crystal, space group, system, experimental value, theory, remark, result
Ti3MnPd4, P4/mmm, "-2.4% biaxial strain in the (001) plane, other dimensions held", -, PET-OMat-S (machine-learned potential), -, "energy relative to the unstrained cell 18.84 meV/atom; mean in-plane stress, positive in tension -8.822 GPa"
Na2LiCa6N3Te3, C2/m, on the lattice of Na2LiCa6N3Se3, -, PBEsol, -, calculated band gap 0.00 eV
HgGeBi2, I-42d, -1.6% uniaxial strain along [110], -, r²SCAN, -, volume 34.9 Å³/atom
ordered Sc4.5Al1.5N, P-3m1, +3% biaxial strain in the (0001) plane, -, LDA, -, calculated band gap 0.00 eV
ordered In0.2Al0.8P0.4As0.6, Imm2, -, -, OFR2, -, hole mass (harmonic mean over directions) 0.393 m_e
ordered Hf0.8Zr0.2S0.2Se1.8, Cm, -, -, r2SCAN+D3(BJ), -, volume 24.9 Å³/atom
La4OsRhFe2Si8, Cm, -, -, PET-OMat-S (machine-learned potential), -, volume 18.6 Å³/atom
niobium disulphide, R-3m, -, -, GFN1-xTB (tight binding), -, density of states within about 0.2 eV of the Fermi level 1.089 states/eV per atom; mean Fermi velocity 1.934 10⁵ m/s; elastic constant C11 82.22 GPa; elastic constant C12 15.92 GPa; elastic constant C13 23.29 GPa; elastic constant C33 140.8 GPa
BaAuZn2Ga, I4mm, -, -, MACE-MPA-0 (machine-learned potential), -, shear modulus (Hill average) 17.31 GPa; Young's modulus (Hill average) 46.03 GPa; elastic constant C11 75.30 GPa; elastic constant C12 20.87 GPa; elastic constant C13 39.31 GPa; elastic constant C33 56.03 GPa
HgZn5S4Te2, R3, -, -, PET-OMat-S (machine-learned potential), -, bulk modulus 55 GPa
NaS2TaO7, Cmcm, -, -, MACE-MPA-0+D3(BJ) (machine-learned potential), -, energy of formation -2.02 eV/atom
Pd2Ni2GeTi, P4mm, -, -, BEEF-vdW, -, energy of formation -0.35 eV/atom
Li2SrGeSe4, I-42m, -, -, GAM, -, calculated smallest direct gap 1.513 eV
MgSn2Se3, C2/m, C2/m order, -, PBEsol, doubtful: the gap is so narrow that the bands may be inverted, mean electron mass 0.21 m_e
Ba2MnWO6, I4/mmm, -, -, HSE06, not the ground state, net moment 0.50 μB/atom
Ta2Mn, I4/mmm, -, -, rMS-RPBEl, -, volume 15.4 Å³/atom
In2SbAs, P-4m2, -1% uniaxial strain along [110], -, SevenNet-l3i5+D3(BJ) (machine-learned potential), -, volume 31.7 Å³/atom
Ta7Pt6, R-3m, -1.5% uniaxial strain along [11-20], -, PBEsol, -, "density of states within about 0.4 eV of the Fermi level 0.691 states/eV per atom; energy relative to the unstrained cell 5.173 meV/atom; uniaxial stress, positive in tension -6.776 GPa"
N, C2/m, -, N2 (solid): refractive index = 1.22 (4 K), HSE06+BSE, -, binding energy of the lowest direct exciton 6.397 eV; energy of the lowest bright exciton 7.646 eV; refractive index at 589 nm with excitons 1.397
Mg2NiO3, Immm, -, -, PBEsol, doubtful, mean electron mass 1.40 m_e
zinc metavanadate, Amm2, -, "ZnV2O6 (C2/m): highest zone-centre phonon = 914 cm⁻¹ (powder, Raman)", PBEsol, without LO-TO splitting, top optical phonon 1083 cm-1
Cu2CdO4, I41/a, -, -, MACE-MPA-0 (machine-learned potential), -, shear modulus (Hill average) 41.17 GPa; Young's modulus (Hill average) 110.5 GPa; elastic constant C11 164.5 GPa; elastic constant C12 81.35 GPa; elastic constant C13 86.37 GPa; elastic constant C33 229.1 GPa
Nd2MnReSn2, P-4m2, at 4.5 GPa, -, PBEsol, doubtful, volume 22.1 Å³/atom
Hf2Cu2AlSiAs2, P-4m2, -, -, PET-OMat-S (machine-learned potential), -, volume 16.3 Å³/atom
sulphur, I4/mmm, at 1 GPa, S (Fddd) at ambient pressure: band gap = 2.6 eV (300 K), HISS, -, calculated band gap 0.00 eV
Rh4AuMg3, P4/mmm, -, -, PET-MAD-S 1.6 (machine-learned potential), -, volume 14.9 Å³/atom
Cu2BiScSe4, Amm2, -, -, HSE06, -, onset of strong absorption (10 per μm) 1.942 eV; reflectance at 589 nm 41.80 %; refractive index at 589 nm 4.410; extinction coefficient at 589 nm 1.019; refractive index at 193 nm 1.481; extinction coefficient at 193 nm 2.163
WSbBi, C2/m, -, -, optB88-vdW, -, calculated band gap 0.00 eV
Mg2GeSiO6, Cc, "+2.4% uniaxial strain along [001], other dimensions held", -, PBE0@PBE, -, calculated smallest direct gap 6.102 eV
ordered Cs2Rb0.5K0.5Bi, P-62m, -, -, HSE06, -, density 4.057 g/cm³; mean distance to the nearest neighbour 3.873 Å; lattice constant a 11.17 Å; lattice constant c 12.20 Å
Mn2Au3, I4/mmm, +3% biaxial strain in the (001) plane, -, PBEsol, -, net moment 1.62 μB/atom
Ag2CdSnSe2Te2, Ama2, -, -, PBEsol, -, density of states within about 0.4 eV of the Fermi level 0.393 states/eV per atom; energy relative to the Fmm2 order 59.70 meV/atom